compound & symmetry & system & functional & V/N [Å3/atom] & measured \\
\hline
RuO$_4$ & #15 & at 4 GPa & rev-vdW-DF2 & 12.9 & - \\
Cu$_7$Ni & #225 & -2.4% biaxial strain in the (001) plane & GFN1-xTB (tight binding) & 13.4 & - \\
NiZnS$_2$ & #12 & - & PET-OMat-S (machine-learned potential) & 16.7 & - \\
cubic perovskite CsSnI$_3$ & - & -0.8% biaxial strain in the (111) plane & PET-MAD-S 1.6 (machine-learned potential) & 47.8 & unstrained CsSnI3 (Pnma): volume 43.59 Å³/atom (300 K, diffraction) \\
zinc blende Si$_{0.5}$Ge$_{0.5}$ & #216 & - & GFN1-xTB (tight binding) & 23.1 & - \\
MgInAlO$_4$ & #74 & -1% uniaxial strain along [001] & SevenNet-0+D3(BJ) (machine-learned potential) & 11.3 & - \\
MnO & #166 & - & DFT-PBE & 10.9 & MnO (Fm-3m): volume 10.97 Å³/atom (diffraction) \\
ordered GaP$_{0.25}$As$_{0.75}$ & #25 & - & GFN1-xTB (tight binding) & 23.6 & - \\